Simulation summary

monoclinic Pb6SSe2Te3 (space group C2/m) (biaxial ε∥ = +1.2%, (001) plane) was studied in GFN1-xTB (tight binding), where its volume equals 28 Å³ per atom. Within MACE-MPA-0+D3(BJ) (machine-learned potential), GaAlO3 (space group Pmn21) is found to have a volume of 14 Å³ per atom. Within PBE, rhombohedral Al2AsSb (space group R3m) is found to have a volume of 27 Å³ per atom. Within r2SCAN, rhombohedral CdCrTe2 (space group R3m) is found to have a volume of 33 Å³ per atom. InGa2AlAs4 (space group Cm) was studied in PET-OMat-S (machine-learned potential), where its volume equals 25 Å³ per atom. Within PET-OMat-S (machine-learned potential), cubic nickel (Ni) (space group Fm-3m) (-0.75% [110] uniaxial strain) is found to have a volume of 11 Å³ per atom. In experiments on unstrained Ni (Fm-3m), the volume is 10.94 Å³/atom (diffraction). HfSSe (space group P-3m1) was studied in PBE+D3(BJ) (remark: doubtful), where its volume equals 23 Å³ per atom. monoclinic KH2PO3Te (space group Cm) was studied in PBEsol, where its volume equals 16 Å³ per atom. GaAl2As3 (space group P3m1) was studied in MS2, where its volume equals 23 Å³ per atom. Within LDA, FeSe (space group F-43m) (remark: not the ground state) is found to have a volume of 17 Å³ per atom. In experiments on FeSe (P4/nmm), the volume is 19.68 Å³/atom (293 K, diffraction). tetragonal Ca2TiCrO6 (space group P4/mmm) (at p = 4 GPa) was studied in PBE, where its volume equals 11 Å³ per atom. rhombohedral Ba3Al3SiGe2 (space group R32) (biaxial ε∥ = +1.5%, (0001) plane) was studied in PET-MAD-S 1.6 (machine-learned potential), where its volume equals 29 Å³ per atom.